First-principles data

[PBE] Ga3O3(PO4) in R3m: volume = 11.5 Å³/atom; vs measured: volume 10.98 Å³/atom (293 K, diffraction)
[r2SCAN+U] Fe₂Mo₂O₉ in I4/m, #87: density = 2.62 g/cm³
[an optimally tuned hybrid (PBE-based)] LuHfSbO₆ in P2, #3: tuned share of exact exchange at short range = 28.3 %, spread of the Wannier function that it's tuned on = 0.97 Å²
[r2SCAN0] KBe4F9 in P-6c2: net magnetic moment = 0.00 μB/atom
[r2SCAN] FeAs (iron arsenide) in P6₃/mmc, #194: density = 7.21 g/cm³, energy above competing phases = 50 meV/atom, cohesive energy = 3.82 eV/atom, states at Fermi level = 0.73 per eV per atom; vs measured: FeAs (Pnma): density 7.85 g/cm³ (300 K)
[r2SCAN] SrNiIr in Imma, #74: density = 10.50 g/cm³, cohesive energy = 4.71 eV/atom, states at Fermi level = 0.58 per eV per atom
[PBE] BaMg₂Cu₂ in I4/mmm, #139: shear modulus = 15 GPa, Young's modulus = 40 GPa
[r2SCAN] Hg₂SnF₆ in R3̄, #148: net magnetic moment = 0.00 μB/atom
[r2SCAN+rVV10] ordered Cs₀.₅Na₂.₅As in Immm, #71 (remark: the crystal is unstable): energy given off on taking up O2 = 7.44 eV per molecule
[r2SCAN] Ca₅NiCd₄ in P1̄, #2: density = 4.22 g/cm³, energy above competing phases = 68 meV/atom, cohesive energy = 2.19 eV/atom, states at Fermi level = 0.75 per eV per atom
[r2SCAN+U] Li₃MnFe₂F₁₂ in P2₁/c, #14 (remark: the magnetic order is undecided): net magnetic moment = 0.22 μB/atom
[the learned potential PET-MAD, at its own relaxed structure and not DFT's] K₂MgCuH₆ in Fm3̄m, #225: volume in a learned potential, at its own relaxed structure = 11.45 Å³ per atom, formation energy in a learned potential, at its own relaxed structures = -0.148 eV per atom, energy above rivals in a learned potential, at its own relaxed structures = 114 meV per atom
[DD-r2SCANH with spin-orbit coupling] ThZrO₄ in P2/c, #13: excess of the least direct gap over the band gap by DD-r2SCANH = 0.09 eV
[PBE] EuIrGa₂ in Cmcm, #63: density = 9.91 g/cm³, cohesive energy = 4.25 eV/atom, states at Fermi level = 0.87 per eV per atom
[r2SCAN+rVV10] MnFeNi₂Sb₂ in P4̄m2, #115: density = 7.80 g/cm³, energy above competing phases = 56 meV/atom, cohesive energy = 4.19 eV/atom, states at Fermi level = 0.45 per eV per atom
[PBE] CuHgSI in Pna2₁, #33: volume = 27.4 Å³/atom; vs measured: volume 26.11 Å³/atom (diffraction)